When rhombohedral InAl4P5 [#160] is calculated with PBEsol, the formation energy from the elements is -0.5 eV per atom.
We ran PBEsol on tetragonal Al2Se5 [#87] and found that its formation energy from the elements is -0.6 eV per atom.
We ran TASK on monoclinic SrCaI4 [#10] (+2% biaxial strain in the (100) plane) and found that its theoretical smallest valence-to-conduction band gap at the same k-point is 5.398 eV.
We ran PET-OMAD-S (machine-learned potential) on tetragonal Zr4AlGe [#97] and found that its formation energy from the elements is -0.6 eV per atom.
When monoclinic TlCdInI2Br4 [#5] is calculated with HSE06, the mean nearest-neighbour (NN) distance of bromine for a coordination number of 2 is 2.760 Å and the mean nearest-neighbour (NN) distance of iodine for a coordination number of 2 is 2.934 Å.
When rhombohedral In4AlAs5 [#160] is calculated with PBEsol, the Hill-averaged shear modulus GH is 28.25 GPa, the Young's modulus (Voigt–Reuss–Hill average) is 72.94 GPa, the elastic stiffness coefficient c11 is 101.2 GPa, the elastic stiffness coefficient c12 is 39.59 GPa, the elastic stiffness coefficient c13 is 33.08 GPa and the elastic stiffness coefficient c33 is 109.5 GPa.
We ran MS2 on TiAlCo2 [P4/mmm] (remark: doubtful: it includes the strain energy of another functional's geometry) and found that its formation energy referenced to the Pm-3m phases of TiCo and AlCo is -40.55 meV/atom.
When tetragonal Ti2MoAl [#123] is calculated with PBEsol, the formation energy from the elements is -0.3 eV per atom.
When tetragonal Ba2MnZn2As2O2 [#139] (-1% biaxial strain in the (001) plane) is calculated with r²SCAN+rVV10, the net spin moment is 0.5 μB per atom.
We ran mTASK on cubic BaMg3Te4 [#221] and found that its theoretical smallest valence-to-conduction band gap at the same k-point is 1.938 eV.
We ran WC on cubic HfNbAl4 [#216] and found that its volume is 16 Å3/atom.
We ran DD-PBE0 on Ba2ZnH6 [P-3m1] and found that its theoretical band gap is 2.8 eV.
We ran optPBE-vdW on GeSb4Se7 [P-3m1] (+4.5% shear strain between [1-100] and [0001]) and found that its strain energy per atom is 3.529 meV/atom and its tangential stress is 0.935 GPa.
When tetragonal Pt3P2 [#115] (on the lattice of Rh3P2) is calculated with HSEsol, the electronic density of states near the Fermi level (within about 0.2 eV) is 0.333 states/eV per atom.
When monoclinic NbAs2 [#12] is calculated with r2SCAN, the a-axis length is 9.374 Å, the b lattice parameter is 3.418 Å, the unit-cell parameter c is 7.839 Å, the calculated density is 7.375 g/cm3, the average nearest-neighbour interatomic distance is 2.609 Å and the lattice parameter β (conventional cell) is 119.5 °. In experiments on NbAs2 (C2/m), a = 9.402, b = 3.395, c = 7.821 Å (powder X-ray diffraction, on the paper's own axes) and the density is 7.41 g/cm³ (monoclinic).
We ran r2SCAN on Hf4ZrS9Te [P3m1] and found that its electronic density of states near the Fermi level (within about 0.4 eV) is 0.173 states/eV per atom.
When tetragonal BaCuO2 [#123] is calculated with PBEsol+D4 (remark: without LO-TO splitting), the highest Γ-point phonon frequency is 450 1/cm.
When tetragonal ZrNbGa [#139] is calculated with mBEEF, the electronic density of states near the Fermi level (within about 0.4 eV) is 0.758 states/eV per atom.
When NaInS2 [I-42d] is calculated with PET-OMAD-S (machine-learned potential), the lowest optical-branch frequency at the BZ center (negative for an imaginary mode) is 75.69 1/cm.
We ran HSE06 on tetragonal RhAg4 [#87] (+2.4% uniaxial strain along [001], other dimensions held) and found that its theoretical band gap is 0.0 eV.
When trigonal W3NbSi2C6 [#156] is calculated with PBEsol, the lowest optical-branch frequency at the BZ center (negative for an imaginary mode) is 35.66 1/cm.
When tetragonal CsNaPdH2 [#107] (+1.5% biaxial strain in the (001) plane) is calculated with HSE06, the theoretical band gap is 0.9 eV.
We ran HSE06 on cubic Sc7In [#225] and found that its electronic density of states near the Fermi level (within about 0.2 eV) is 0.570 states/eV per atom.
When triclinic Ag4Ge2S2Te3Se [#1] is calculated with r2SCAN, the volume is 27 Å3/atom.